{"formula": "orthorhombic FrRaSiPN4(010) slab", "sg": "Cmc21", "xc": "r2SCAN+rVV10", "semilocal electron affinity χ = E_vac − E_C [eV]": -1.15, "semilocal IP [eV]": 1.53}
{"formula": "α-germanium nitride(0001) slab", "xc": "r2SCAN+rVV10", "remark": "about 0.3 eV less on a face of like energy", "semilocal electron affinity χ = E_vac − E_C [eV]": 4.13, "semilocal IP [eV]": 6.93}
{"formula": "monoclinic Ag2CdSiTeS3(111) slab", "sg": "Cm", "xc": "r2SCAN+rVV10", "remark": "a learned potential puts a cut that couldn't be used 0.06 J/m² lower", "semilocal electron affinity χ = E_vac − E_C [eV]": 4.49, "semilocal IP [eV]": 5.43}
{"formula": "monoclinic Pb3Zr2TiO12(010) slab", "sg": "P2/c", "xc": "r2SCAN+rVV10", "remark": "about 0.3 eV more on a face of like energy", "semilocal electron affinity χ = E_vac − E_C [eV]": 5.01, "semilocal IP [eV]": 7.29}
{"formula": "weberite-type Gd3NbO7(011) slab", "sg": "Cmcm", "xc": "r2SCAN+rVV10", "remark": "the crystal distorts in a learned potential", "semilocal electron affinity χ = E_vac − E_C [eV]": 3.06, "semilocal IP [eV]": 6.26}
{"formula": "zinc-blende InP", "sg": "F-43m", "case": "(110) surface", "lab value": "electron affinity 4.4 eV ((110) face, derived from the photoelectric threshold), ionisation energy 5.69 eV ((110) face, photoelectric threshold)", "xc": "r2SCAN+rVV10", "semilocal electron affinity χ = E_vac − E_C [eV]": 4.32, "semilocal IP [eV]": 5.38}
{"formula": "monoclinic Na4(BH4)3Br(100) slab", "sg": "P2/c", "xc": "r2SCAN+rVV10", "semilocal electron affinity χ = E_vac − E_C [eV]": 0.65, "semilocal IP [eV]": 6.99}
{"formula": "CdGeN2", "sg": "Pna21", "case": "(100) surface", "xc": "r2SCAN+rVV10", "semilocal electron affinity χ = E_vac − E_C [eV]": 4.53, "semilocal IP [eV]": 5.99}
{"formula": "tetragonal Cd4BeS5(132) slab", "sg": "I-4", "xc": "r2SCAN+rVV10", "semilocal electron affinity χ = E_vac − E_C [eV]": 4.38, "semilocal IP [eV]": 6.40}
{"formula": "tetragonal KW2O4F5(001) slab", "sg": "I-42m", "xc": "r2SCAN+rVV10", "semilocal electron affinity χ = E_vac − E_C [eV]": 5.23, "semilocal IP [eV]": 9.30}
{"formula": "tetragonal Zn4BeS5(1110) slab", "sg": "I-4m2", "xc": "r2SCAN+rVV10", "semilocal electron affinity χ = E_vac − E_C [eV]": 3.21, "semilocal IP [eV]": 6.31}
{"formula": "hexagonal W7MoSe16(0001) slab", "sg": "P-6m2", "xc": "r2SCAN+rVV10", "semilocal electron affinity χ = E_vac − E_C [eV]": 3.97, "semilocal IP [eV]": 5.06}
{"formula": "Si4C4F", "sg": "P-3m1", "case": "(0001) surface", "xc": "r2SCAN+rVV10", "semilocal electron affinity χ = E_vac − E_C [eV]": 6.23, "semilocal IP [eV]": 7.28}
{"formula": "monoclinic Cd5(SH)S4Cl(001) slab", "sg": "Pm", "xc": "r2SCAN+rVV10", "remark": "from the mean of two unlike faces", "semilocal electron affinity χ = E_vac − E_C [eV]": 4.90, "semilocal IP [eV]": 6.72}
{"formula": "monoclinic La2Bi4O9(100) slab", "sg": "C2", "xc": "r2SCAN+rVV10", "remark": "the crystal distorts in a learned potential", "semilocal electron affinity χ = E_vac − E_C [eV]": 2.46, "semilocal IP [eV]": 4.30}
{"formula": "triclinic Sr2ZrSnSi2O10(110) slab", "sg": "P-1", "case": "against: GaN", "xc": "r2SCAN", "semilocal electron affinity χ = E_vac − E_C [eV]": 2.08}